{"formula": "LaTlSSe", "sg": "P-6m2", "case": "on the lattice of YTlSSe", "xc": "B1WC", "computed smallest direct gap [eV]": 2.734}
{"formula": "AgNCO", "sg": "P2_1/m, monoclinic", "case": "biaxial ε_∥ = +2%, (001) plane", "xc": "HISS", "computed smallest direct gap [eV]": 5.300}
{"formula": "2H-tin disulfide", "case": "strained +1.5% in shear between [0001] and [11-20]", "measured": "unstrained SnS2 (CdI2 type (C6), P-3m1): smallest direct gap = 2.88 eV (direct transition, optical absorption)", "xc": "HSE06+D3", "computed smallest direct gap [eV]": 2.813, "energy relative to the unstrained cell [meV/atom]": 0.097, "shear stress [GPa]": 0.085}
{"formula": "4H-zinc sulfide", "case": "+1% strain applied along the [0001] axis", "measured": "unstrained ZnS (4H, P63mc): band gap = 3.85 eV", "xc": "DD-r²SCANH", "remark": "doubtful: the result may owe much to the strain of another method's geometry", "computed smallest direct gap [eV]": 3.682}
{"formula": "NaMg4As3", "sg": "R-3m, rhombohedral", "xc": "mBEEF", "computed smallest direct gap [eV]": 1.661}
{"formula": "SrNbNO2", "sg": "P4mm, tetragonal", "case": "using the BaNbNO2 cell parameters", "measured": "unstrained SrNbNO2 (perovskite, I4/mcm): band gap = 1.8 eV (powder, UV-vis diffuse reflectance spectroscopy)", "xc": "HSE06 hybrid DFT", "computed smallest direct gap [eV]": 3.302}
{"formula": "InGaSSe", "sg": "Cm, monoclinic", "xc": "MN15", "computed smallest direct gap [eV]": 3.667}
{"formula": "Sr2HfS4", "sg": "I4/mmm", "xc": "PBE0", "computed smallest direct gap [eV]": 2.375}